Computed values

Crystal	Symmetry	Method	Remark	Cell volume per atom [Å^3/atom]	experiment
InNa3	Fm-3m, No. 225	PET-OMat-S (machine-learned potential)	-	30.2	-
CuAu-type NiPt	-	EAM (force field)	-	12.6	-
wurtzite GaSb	P63mc, No. 186	LDA	-	27.6	-
tetragonal γ-AlLiO2	-	PBE	-	10.7	volume = 10.52 Å³/atom (diffraction)
ordered Al0.5Ga0.5P0.75As0.25	Amm2, No. 38	PBEsol	-	20.9	-
ordered Mg0.25Zn0.75O	Pm-3m, No. 221	MACE-MPA-0 (machine-learned potential)	-	10.1	-
CdGeP2 chalcopyrite	-	PET-MAD-S 1.6 (machine-learned potential)	-	22.5	volume = 22.15 Å³/atom (diffraction)
Li2PdH2	Fmmm	PBE	doubtful: it relaxed to a cell whose proportions differ from the given one's by over 8%	10.0	-
beta-N4Sn3	P63/m, No. 176	r2SCAN	-	16.6	-
N3Ti2Zr	P-3m1, No. 164	PET-MAD-S 1.6 (machine-learned potential)	-	10.4	-
ordered CdAs0.5P1.5	C2, No. 5	PBEsol	-	22.3	-
SnGe3S6Se2	P1	PBEsol	-	25.5	-
quartz (O2Si)	P3121, No. 152	PBE	-	13.4	volume = 12.56 Å³/atom (diffraction)
NbS2Cl2	C2/m	PBE+D3(BJ)	-	21.0	volume = 21.75 Å³/atom (diffraction)
half-Heusler ZrCoSb	F-43m	PET-OMat-S (machine-learned potential)	-	18.9	-
ordered Ge0.5Si0.5O2	C2, No. 5	PBEsol	-	15.8	-